r²SCAN+D3(BJ) run on Li₂TeCl₆ [P-31m, no. 162], +3% uniaxial strain along [1-100] finished: strain energy E_s = 2.459 meV/atom, uniaxial stress (tension positive) = 1.173 GPa
HSE06 run on Ca₃GeO [Imma, no. 74], +1% uniaxial strain along [100] finished: atomic volume = 21.2 Å^3/atom [experiment: unstrained Ca3GeO (Pm-3m): volume = 21.14 Å³/atom (diffraction)]
BEEF-vdW run on In₂CoNiSb₂ [R3m, no. 160] finished: atomic volume = 20.7 Å^3/atom
PBEsol run on ordered MgSe₀.₅S₀.₅ [P-4m2, no. 115] finished: electron band mass = 0.23 m₀
PBEsol+D3 run on Li₂HgSnS₂Te₂ [Fmm2, no. 42] finished: computed band-gap energy = 0.27 eV
PBEsol run on AlBN₂ [R3m, no. 160], on the lattice of GaBN2 finished: computed minimum direct band gap = 3.776 eV
r²SCAN-L run on UCo₅Si₃ [P4/mmm, no. 123], +2.25% biaxial strain in the (001) plane finished: net magnetization = 0.76 μ_B/atom
MGGAC run on C₂₅H₂₃NS [C2, no. 5] finished: computed band-gap energy = 2.22 eV
OFR2 run on CdSiP₂ [I-42d, no. 122], +1.5% biaxial strain in the (001) plane finished: electron band mass = 0.36 m₀
PET-OMat-S (machine-learned potential) run on Ca3HgO [Pm-3m] finished: polycrystalline P-wave velocity = 4.171 km s⁻¹, shear sound speed (polycrystalline) = 2.329 km s⁻¹, elastic-constant Debye temperature T_D = 271.5 K
HSE06+D3 run on C₂N₂ [Pbca, no. 61], +2% biaxial strain in the (001) plane, other dimensions held finished: computed band-gap energy = 6.30 eV
SCAN+rVV10 run on Nb₃VSe₈ [P-6m2, no. 187] (remark: doubtful: a missing or small moment may come from starting with too little spin, or none) finished: net magnetization = 0.08 μ_B/atom